RPBE predicts that ordered In0.5Ga0.5Sb (#166) has a mean density of states in a window of roughly ±0.2 eV centred on EF of 0.595 states/eV per atom and a Fermi-surface average of vF of 8.737 10⁵ m/s. DFT-PBEsol gives V2InC (#194) (under biaxial strain of +1.5% in the (0001) plane) a mean density of states in a window of roughly ±0.2 eV centred on EF of 0.692 states/eV per atom, an energy difference ΔE with respect to the unstrained lattice of 5.931 meV/atom and an average in-plane stress (tensile positive) of 4.620 GPa. When MnCo2Ge (Fm-3m) is measured, the ordered moment is 3.25 μB (for Mn, XMCD). DFT-r2SCAN gives full-Heusler MnCo2Ge a mean density of states in a window of roughly ±0.2 eV centred on EF of 0.332 states/eV per atom, a Fermi-surface average of vF of 5.291 10⁵ m/s, a spin polarization P close to the Fermi level of 76.52 % and a maximum spin magnetic moment on a single atom of 3.179 μB. vdW-DF-cx predicts that Ag2Cu3InSn2 (#6) (under biaxial strain of +2% in the (100) plane) has a mean density of states in a window of roughly ±0.2 eV centred on EF of 0.327 states/eV per atom. DFT-PBE predicts that TaNbN (#8) (+0.8% axial strain in the [100] direction) has a mean density of states in a window of roughly ±0.2 eV centred on EF of 0.376 states/eV per atom, an energy difference ΔE with respect to the unstrained lattice of 0.825 meV/atom and an applied uniaxial stress (σ > 0 for tension) of 2.610 GPa. PW91 gives HfRuN2 (#187) (in the HfZrN2 lattice) a mean density of states in a window of roughly ±0.2 eV centred on EF of 0.917 states/eV per atom. Measurements on CoNi (Fm-3m) at ambient pressure find an ordered moment of 1.8 μB (for Co, neutron diffraction). DFT-r2SCAN gives L10 CoNi (P4/mmm) (at 10 GPa) a mean density of states in a window of roughly ±0.2 eV centred on EF of 0.678 states/eV per atom, a Fermi-surface average of vF of 4.613 10⁵ m/s, a spin polarization P close to the Fermi level of -64.19 % and a maximum spin magnetic moment on a single atom of 1.907 μB. DFT-r2SCAN gives RuAl5 (#38) a mean density of states in a window of roughly ±0.2 eV centred on EF of 0.357 states/eV per atom. DFT (LDA) predicts that MoReP2Cl2 (P-6m2) has a mean density of states in a window of roughly ±0.2 eV centred on EF of 0.845 states/eV per atom. DFT (LDA) predicts that NbC (niobium carbide) (#225) (in the VC lattice) has a mean density of states in a window of roughly ±0.2 eV centred on EF of 0.286 states/eV per atom and a Fermi-surface average of vF of 9.559 10⁵ m/s. Experimentally, Pd (Fm-3m) has a shear modulus of 50 GPa, a Young's modulus of 117 GPa (fcc), a Poisson's ratio of 0.39 (296 K, annealed) and a longitudinal speed of sound of 4540 m/s (fcc, 293 K). DFT-PBE predicts that Pd (palladium) has a mean density of states in a window of roughly ±0.2 eV centred on EF of 2.241 states/eV per atom, a Fermi-surface average of vF of 2.798 10⁵ m/s, a Voigt–Reuss–Hill shear modulus of 45.78 GPa, a Hill-averaged Young's modulus of 126.2 GPa, a Poisson's ratio (Voigt–Reuss–Hill average) of 0.378 and a polycrystalline longitudinal sound velocity of 4.518 km/s. DFT-PBEsol gives ordered Ta3Ge0.5Si0.5 (#200) (under biaxial strain of +2% in the (001) plane) a mean density of states in a window of roughly ±0.2 eV centred on EF of 1.019 states/eV per atom, an energy difference ΔE with respect to the unstrained lattice of 15.16 meV/atom and an average in-plane stress (tensile positive) of 7.375 GPa. DFT-PBE predicts that V2W3N5 (#187) (+2.4% axial strain in the [0001] direction) has a mean density of states in a window of roughly ±0.2 eV centred on EF of 0.371 states/eV per atom, an energy difference ΔE with respect to the unstrained lattice of 11.19 meV/atom and an applied uniaxial stress (σ > 0 for tension) of 15.43 GPa. RPBE gives SbAlP2 (#115) a mean density of states in a window of roughly ±0.2 eV centred on EF of 0.301 states/eV per atom and a Fermi-surface average of vF of 4.823 10⁵ m/s. DFT-PBE predicts that Ta4Ag (#139) (in the W4Ag lattice) has a mean density of states in a window of roughly ±0.2 eV centred on EF of 0.976 states/eV per atom. SCAN predicts that PtNi3Al4 (Pm) has a mean density of states in a window of roughly ±0.2 eV centred on EF of 0.340 states/eV per atom. DFT-r2SCAN gives NaLiHg (#187) (in the NaAuHg lattice) a mean density of states in a window of roughly ±0.2 eV centred on EF of 0.465 states/eV per atom and a Fermi-surface average of vF of 7.493 10⁵ m/s. optB88-vdW predicts that Ru2Rh (#15) has a mean density of states in a window of roughly ±0.2 eV centred on EF of 0.945 states/eV per atom. DFT-PBE predicts that HfTlAlP2 (#115) has a mean density of states in a window of roughly ±0.2 eV centred on EF of 0.754 states/eV per atom. DFT-r2SCAN gives Sn5C3Ge2 (#44) (remark: doubtful) a mean density of states in a window of roughly ±0.2 eV centred on EF of 0.049 states/eV per atom. DFT-PBEsol predicts that alpha-molybdenum diboride (#191) has a mean density of states in a window of roughly ±0.2 eV centred on EF of 0.487 states/eV per atom and a Fermi-surface average of vF of 6.532 10⁵ m/s. BLYP gives NbTi2VSi4 (#25) (remark: doubtful: the k-mesh, or the interpolation on it, may be too coarse) a mean density of states in a window of roughly ±0.2 eV centred on EF of 0.619 states/eV per atom. vdW-DF-C09 gives Ta2WMo2C5 (#156) a mean density of states in a window of roughly ±0.2 eV centred on EF of 0.403 states/eV per atom. revPBE predicts that B2 IrAl (remark: doubtful) has a mean density of states in a window of roughly ±0.2 eV centred on EF of 0.289 states/eV per atom.